PBEsol+SOC run on tetragonal Ca2MoInN (P4/mmm, tetragonal) finished: D(E) averaged from about 0.2 eV below to about 0.2 eV above EF = 0.839 states/eV per atom, largest on-site spin moment = 0.961 μ_B, maximum absolute local orbital moment = 0.016 μ_B
hybrid DFT (HSE06) run on tetragonal Y3Pt2Ga (P4/mmm, tetragonal) finished: D(E) averaged from about 0.2 eV below to about 0.2 eV above EF = 0.445 states/eV per atom, arithmetic mean of the Voigt and Reuss shear moduli = 40.23 GPa, VRH Young's modulus = 105.6 GPa, elastic stiffness constant C11 = 141.2 GPa, elastic stiffness constant C12 = 81.56 GPa, elastic stiffness constant C13 = 60.62 GPa
rev-vdW-DF2 run on rhombohedral ZrS2 (R-3m, rhombohedral) finished: cell volume per atom = 23.0 Å^3/atom
Stillinger-Weber (force field) run on Hg2Zn3Se4Te (R3m), at 8 GPa finished: lowest zone-centre optic mode frequency (negative when imaginary) = 33.41 cm-1
vdW-DF run on trigonal InAl5N6 (P31m, trigonal) finished: calculated minimum direct band gap = 3.445 eV
DFT (r2SCAN) run on rhombohedral Li7TaO6 (R3, rhombohedral) finished: unit cell dimension a = 5.516 Å, lattice parameter c = 14.57 Å, mass density = 4.222 g cm⁻³, mean NN distance = 1.916 Å
DFT (PBEsol) run on D022 NbGa3 finished: cell volume per atom = 15.4 Å^3/atom [observed: volume 15.69 Å³/atom (diffraction)]
r²SCAN+rVV10 run on monoclinic WMo2STe3Se2 (Cm, monoclinic) finished: lowest zone-centre optic mode frequency (negative when imaginary) = 81.62 cm-1